HSE12 run on Pb4Si3C (P3m1) finished: calculated Eg = 0.00 eV
vdW-DF3-opt2 run on In3GaAlN5 (R3m), +1.5% biaxial strain in the (10-10) plane (remark: doubtful: the gap is so narrow that the bands may be crossed or inverted) finished: calculated Eg = 0.05 eV
HSE06 hybrid DFT run on Ti4AuIn3 (P4/mmm) finished: calculated Eg = 0.00 eV
HSEsol+SOC run on La2TaNb3Ru4 (C222) finished: calculated Eg = 0.00 eV
GLLB-SC run on B2AsSb (P-4m2), shear strain of +4.5% between the [100] and [001] directions finished: calculated Eg = 1.01 eV
HSE06 hybrid DFT run on InAl2PAs2 (I-4m2), uniaxial [110] strain of -2% finished: calculated Eg = 1.88 eV
WC run on Hf2TaZr3N6 (R32) finished: calculated Eg = 0.00 eV
DD-r2SCANH run on ScLiO2 (P6_3/mmc) finished: calculated Eg = 6.61 eV
BEEF-vdW run on Nb2AlC (Cm) finished: calculated Eg = 0.00 eV [measured: Nb2AlC (MAX phase): band gap = 0 eV (metallic, no gap)]
DFT (PBEsol) run on SnGeS4 (I-4) finished: calculated Eg = 1.97 eV
AM05 run on CuAuSn (I4/mmm) finished: calculated Eg = 0.00 eV
HSE06 hybrid DFT run on La2Pd2SiAs (P-6m2), under 2 GPa finished: calculated Eg = 0.00 eV
AM05 run on YScGe2 (Amm2) finished: calculated Eg = 0.00 eV
PBEsol+DMFT run on HfTaV2C4 (Cmmm) finished: calculated Eg = 0.00 eV
DFT-LDA run on CrPb2 (P6_422) finished: calculated Eg = 0.00 eV
LAK run on BaCa2S3 (Immm) finished: calculated Eg = 2.46 eV
DFT (PBEsol) run on Pb2Cd2SeTe3 (Pm) finished: calculated Eg = 0.62 eV
r2SCAN+rVV10 run on wolframite-type NiMoO4, biaxially strained by -1% in the (001) plane (remark: not the ground state) finished: calculated Eg = 1.14 eV [measured: unstrained NiMoO4 (P2/c): band gap = 1.7 eV (polycrystal, 295 K, optical reflectance edge)]
HSE06 hybrid DFT run on In2AlGa3P6 (P1) finished: calculated Eg = 2.29 eV
HSE06 hybrid DFT run on LiYSe2 (P-3m1) finished: calculated Eg = 2.39 eV
optB86b-vdW run on Hf2SnS2Se4 (P3m1), -1.5% biaxial strain in the (0001) plane (remark: doubtful: the gap is so narrow that the bands may be crossed or inverted) finished: calculated Eg = 0.10 eV
GW (G0W0@r2SCAN) run on HfSi2GeO8 (Cmm2) finished: calculated Eg = 5.30 eV
HSE12s run on La4Cu2O (I4/mmm) finished: calculated Eg = 0.00 eV
HSE06 hybrid DFT run on Ti2NP (P6_3/mmc) finished: calculated Eg = 0.00 eV